Simulation summary

formula & space group & case & functional & remark & calculated VBM–CBM gap [eV] & experiment \\
\hline
SiGe & R-3m & - & DFT (r2SCAN) & - & 0.61 & Si0.5Ge0.5 (alloy, amorphous): optical gap 1.43 eV (film, hydrogenated a-Si,Ge:H, about 50 at.% Ge, magnetron sputtered, Tauc plot) \\
AlCl3 & C2/m & sheet, 5 layers & PBE0@PBE & - & 7.40 & - \\
CuMgO2 & I41/amd & (001) slab, 4.5 Å thick film & DFT (LDA) & - & 0.00 & - \\
full-Heusler AlFe$_2$Nb & Fm-3m & (1 1 0) surface plane, film thickness 8.4 Å & DFT (PBE) & doubtful & 0.00 & - \\
alpha-quartz GeO2 & P3121 & (0001) surface, 7.5 Å film & DFT (PBEsol) & - & 2.97 & bulk GeO2 (hexagonal, quartz type, P3121): band gap 6.6 eV \\
AlB3N2P2 & Cm & (010) surface, 6.1 Å film & HSE06@PBE & - & 1.81 & - \\
BiSbTe3 & R3m & sheet, 2 layers & hybrid DFT (HSE06) & - & 0.85 & - \\
Al3P2As & P3m1 & (11-20) surface, 3.9 Å film & AM05 & - & 2.17 & - \\
WNbTa$_4$C$_2$N$_4$ & Imm2 & - & DFT (r2SCAN) & - & 0.00 & - \\
sphalerite ZnSe & - & - & LDA+U & - & 1.19 & band gap 2.71 eV (298 K) \\
InScN$_2$ & - & thin (110)-oriented layer, t$_{film}$ ≈ 9 Å, surface ∥ parent {100}_cubic & vdW-DF2 & doubtful: the gap is so narrow that the bands may be crossed or inverted & 0.02 & - \\
NbReSi4 & C2/m & (100) surface, 4.0 Å film & DFT (PBEsol) & - & 0.00 & - \\
Ga4Te2SeS & - & sheet & DFT (PBEsol) & - & 0.98 & - \\
SnMoS2Se2 & Pm & - & PBE+D3(BJ) & - & 0.00 & - \\
Ca$_2$NH & P-3m1 & (11-20) surface plane, film thickness 10.4 Å & WC & - & 1.10 & - \\
In$_2$SeS & P-3m1 & free-standing 2D crystal, 1-layer & HSE06@PBE & - & 2.43 & - \\
Ta2O5 & Cmmm & (010) surface, 6.5 Å film & GLLB-SC & - & 4.06 & bulk Ta2O5 (phase not stated): band gap 4.0 eV (approximate) \\
Zr$_2$SnBaO$_6$ & Pmm2 & - & DFT (PBE) & - & 2.95 & - \\
rhombohedral CsGeBr$_3$ & - & (11-20) surface plane, film thickness 4.0 Å & PBE0@PBE & - & 4.53 & - \\
In2Ga2P3As & Amm2 & - & PBE0@PBE & - & 1.83 & - \\
diamond cubic Si & Fd-3m & (0 0 1) surface plane, 14.9 Å slab, dangling bonds saturated with H & GLLB-SC & - & 1.64 & bulk Si (diamond, Fd-3m): band gap 1.11 eV (298 K) \\
Ru$_4$GeB & P4mm & - & revTPSS & - & 0.00 & - \\
WSSe & Cm & - & PBE+D3(BJ) & - & 0.81 & WSSe (P3m1): optical gap 1.9 eV (film, 1 layer, 0 K, photoluminescence) \\
Mn3Au3Sn2 & Amm2 & - & AM05 & - & 0.00 & - \\